First-principles data

Q: What does DFT-PBEsol give for In substituting for Si in GeSiO4 (P21/c) (16.7% In)?
A: The a-axis lattice constant is 5.214 Å, the cell parameter along the b axis is 4.372 Å, the cell parameter along the c axis is 5.221 Å, the ⟨dNN⟩ (dopant site, 6-fold coordination) is 2.066 Å and the volume change per atom is 5.063 %.

Q: What does MACE-MPA-0 (machine-learned potential) give for a neutral vacancy on the aluminum sublattice (site 1 of 2) in Al4PbBaTe8 (P422) (pure-element reservoirs, 28-atom supercell)?
A: The energy of formation is 2.81 eV.

Task: estimate the PBE+U result for the (1 0 0) surface plane of rutile (TiO2) (4.6 Å slab).
Answer: ionization potential (IP) 7.97 eV
Measurements on TiO2 (P42/mnm) find an ionisation energy of 7.67 eV (single crystal, (110) face, UPS work function plus XPS valence-band edge).

Q: What does PBE+D3(BJ) give for the (11-20) surface of InAl4P3As2 (R3m) (8.0 Å film)?
A: The CBM depth below vacuum is 4.01 eV.

Q: What does rigid-ion Morse (force field) give for SnGeSi2O8 (P1)?
A: The GH is 13.01 GPa, the Young's modulus (Voigt–Reuss–Hill average) is 32.85 GPa, the ω_max(Γ) of the simulation cell is 1043 cm⁻¹, the νH is 0.262, the longitudinal sound speed in the polycrystalline material is 4.125 km s⁻¹ and the transverse acoustic velocity vT in polycrystalline form is 2.342 km s⁻¹.

Task: estimate the PBE0@PBE result for Sr3P4(0 1 0) surface (Fdd2) (4.3 Å slab).
Answer: ionization potential (IP) 3.95 eV

Q: What does PBE+D3(BJ) give for a neutral vacancy on the nitrogen sublattice (next to 2 Ge and 1 Si) in Si3Ge3N8 (R3) (28-atom host supercell)?
A: The total spin magnetic moment of the cell is 1 μB and the largest atomic spin magnetic moment is 0.070 μB.

Task: estimate the DFT-PBE result for Ag4ScMg3 (Im-3m).
Answer: computed Eg 0.00 eV

Task: estimate the HSE06@PBE result for wurtzite SiGe(11-20) surface (film thickness: 5.9 Å, termination: H).
Answer: ionization potential (IP) 5.50 eV

Task: estimate the DFT (LDA) result for Ag2Th (P6/mmm) (remark: doubtful).
Answer: DOS within ~0.2 eV of EF 0.579 states/eV per atom

Task: estimate the LAK result for neutral antisite phosphorus on the cobalt sublattice in CoP3 skutterudite (cobalt-rich, 32 atoms/cell) (remark: doubtful: it includes the strain energy of another functional's geometry).
Answer: energy of formation 4.20 eV

Q: What does DFT-PBEsol give for the (11-20) surface of In4GaAs4Sb (R3m) (6.5 Å film)?
A: The mean nearest-neighbour distance is 2.594 Å, the extent of the slab's atomic coordinates along the surface normal is 4.860 Å and the minimum nearest-neighbour distance is 2.421 Å.

Q: What does DFT-r2SCAN give for tellurium at the bismuth position in cubic BiNa3 (1 of 8 replaced) (remark: doubtful: it includes the strain energy of another functional's geometry)?
A: The energy of substitution is -0.67 eV.

Task: estimate the RPBE result for PdPtSi2 (Pm).
Answer: V/N 15.5 Å3/atom

Q: What does rev-vdW-DF2 give for Zr4CN3 (Pm-3m)?
A: The formation enthalpy is -1.75 eV atom⁻¹.

Q: What does DFT-PBEsol give for a neutral Bi-on-In antisite in BiInO3 (R32) (30-atom cell)?
A: The average outward displacement of the defect's nearest neighbors is 0.103 Å and the maximum host-atom displacement Δr_max is 0.363 Å.